DFT results

According to HISS, PrMnSi (#129) has a density of states within about 0.2 eV of the Fermi level of 0.481 states/eV per atom, a spin polarisation near the Fermi level of -20.28 % and a largest spin moment on one atom of 3.692 μB. Experiment gives PrMnSi (Pmmn) an ordered moment of 2.86 μB (for Mn, 2 K, neutron powder diffraction).
At the DFT-r2SCAN level, the (110) face of Sr2Ca (#139) (film thickness 8.7 Å) shows a density of states within about 0.2 eV of the Fermi level of 1.214 states/eV per atom.
According to DFT-PBEsol, the (110) face of WCo3Al2 (#123) (film thickness 3.9 Å) has a density of states within about 0.2 eV of the Fermi level of 1.060 states/eV per atom, a spin polarisation near the Fermi level of -23.23 % and a largest spin moment on one atom of 1.163 μB.
According to HSE12, the (101) face of MgTiAu4 (#123) (film thickness 12.7 Å) has a density of states within about 0.2 eV of the Fermi level of 0.400 states/eV per atom.
According to DFT-r2SCAN, a (0001) film of CoNi3Cu2 (about 12 Å thick) has a density of states within about 0.2 eV of the Fermi level of 0.964 states/eV per atom, a spin polarisation near the Fermi level of -66.04 % and a largest spin moment on one atom of 2.038 μB.
At the DFT-PBEsol level, the (10-10) face of HfPtAl (#189) (film thickness 18.4 Å) shows a density of states within about 0.2 eV of the Fermi level of 0.488 states/eV per atom.
At the DFT-PBEsol level, the (100) face of Fe4CoPdNi2 (#107) (film thickness 9.0 Å) shows a density of states within about 0.2 eV of the Fermi level of 0.949 states/eV per atom, a spin polarisation near the Fermi level of -59.49 % and a largest spin moment on one atom of 2.966 μB.
According to N12, Y3Ru2Ge4 (#12) has a density of states within about 0.2 eV of the Fermi level of 0.497 states/eV per atom.
According to DFT-r2SCAN, the (110) face of HfZr4N (#2) (film thickness 7.4 Å) has a density of states within about 0.2 eV of the Fermi level of 0.926 states/eV per atom.
According to DFT-r2SCAN, the (010) face of LaCoAl (#12) (film thickness 8.9 Å) has a density of states within about 0.2 eV of the Fermi level of 0.787 states/eV per atom.
At the TM level, Nb5V (#12) shows a density of states within about 0.2 eV of the Fermi level of 1.563 states/eV per atom.
At the DFT (LDA) level, MnFe2Ge (#216) shows a density of states within about 0.2 eV of the Fermi level of 1.187 states/eV per atom, a mean Fermi velocity of 1.692 10⁵ m/s, a spin polarisation near the Fermi level of 34.14 % and a largest spin moment on one atom of 2.159 μB.
At the DFT-HSE06 level, the (11-20) face of Co2AuCuSn4 (#164) (film thickness 10.1 Å) shows a density of states within about 0.2 eV of the Fermi level of 0.472 states/eV per atom.
At the DFT-HSE06 level, the (100) face of TiAl3N4 (#139) (film thickness 8.2 Å) shows a density of states within about 0.2 eV of the Fermi level of 0.224 states/eV per atom.
According to DFT-PBEsol, the (100) surface of HoCo2Si2 (I4/mmm) (3.8 Å film) has a density of states within about 0.2 eV of the Fermi level of 1.623 states/eV per atom, a spin polarisation near the Fermi level of -48.82 % and a largest spin moment on one atom of 3.567 μB.
According to DFT-r2SCAN, the (100) face of Sc2Mn2Ga2C (#12) (film thickness 13.0 Å) (remark: doubtful: the cells may be in different spin or electronic states, so their differences needn't come from the stated change) has a density of states within about 0.2 eV of the Fermi level of 0.541 states/eV per atom and a spin polarisation near the Fermi level of 6.22 %.
At the DFT-r2SCAN level, the (010) face of SrLaO4 (#8) (film thickness 6.1 Å) shows a density of states within about 0.2 eV of the Fermi level of 1.230 states/eV per atom.
According to DFT-HSE06, Sc3VRu4 (#123) has a density of states within about 0.2 eV of the Fermi level of 0.313 states/eV per atom.
At the DFT-HSE06 level, the (101) face of LaSc5Zn4 (#123) (film thickness 13.1 Å) shows a density of states within about 0.2 eV of the Fermi level of 0.720 states/eV per atom.
According to DFT-PBEsol, the (10-10) face of Au3Cu2Zn3 (#189) (film thickness 18.1 Å) has a density of states within about 0.2 eV of the Fermi level of 0.321 states/eV per atom.
At the HSE03 level, MgScZr2 (#99) shows a density of states within about 0.2 eV of the Fermi level of 0.979 states/eV per atom and a mean Fermi velocity of 2.148 10⁵ m/s.
At the DFT-r2SCAN level, the (001) face of Ag2Cu3Al (#10) (film thickness 13.1 Å) shows a density of states within about 0.2 eV of the Fermi level of 0.276 states/eV per atom.
According to r²SCAN+rVV10, the (11-20) face of Ru2Co (#187) (film thickness 7.9 Å) has a density of states within about 0.2 eV of the Fermi level of 1.049 states/eV per atom, a spin polarisation near the Fermi level of -3.85 % and a largest spin moment on one atom of 2.114 μB.
According to r²SCAN+SOC, the (110) face of Mg2PdBi (#123) (film thickness 9.3 Å) (remark: doubtful) has a density of states within about 0.2 eV of the Fermi level of 0.403 states/eV per atom.
According to vdW-DF-cx, a slab cut parallel to the (11-20) plane of Ca2LaAg2Ge2 (≈11-Å-thick layer with the outermost Ag substituted by Au, indices in the ordered crystal's lattice basis) has a density of states within about 0.2 eV of the Fermi level of 0.495 states/eV per atom.
At the r²SCAN+rVV10+SOC level, the (10-10) surface of YAuSi (P-62m) (6.0 Å film) shows a density of states within about 0.2 eV of the Fermi level of 0.516 states/eV per atom.
At the vdW-DF2 level, the (110) face of TiMn2Sb (#225) (film thickness 8.5 Å) (remark: doubtful) shows a density of states within about 0.2 eV of the Fermi level of 0.744 states/eV per atom, a spin polarisation near the Fermi level of -37.90 % and a largest spin moment on one atom of 2.219 μB.
At the DFT-PBEsol level, AgCu2 (#151) shows a density of states within about 0.2 eV of the Fermi level of 0.246 states/eV per atom.
At the r²SCAN+rVV10 level, the (100) face of CoGa2 (#139) (film thickness 4.0 Å) (remark: doubtful) shows a density of states within about 0.2 eV of the Fermi level of 0.710 states/eV per atom.
According to BEEF-vdW, the (0001) face of Fe3As (#194) (film thickness 8.4 Å) has a density of states within about 0.2 eV of the Fermi level of 0.777 states/eV per atom, a spin polarisation near the Fermi level of -26.68 % and a largest spin moment on one atom of 2.610 μB.
At the DFT (LDA) level, the (001) face of NiBi2O6 (#136) (film thickness 9.8 Å) shows a density of states within about 0.2 eV of the Fermi level of 0.523 states/eV per atom, a spin polarisation near the Fermi level of -35.96 % and a largest spin moment on one atom of 0.163 μB.
At the WC level, the (100) face of Ba2ScO4 (#139) (film thickness 4.1 Å) shows a density of states within about 0.2 eV of the Fermi level of 1.086 states/eV per atom.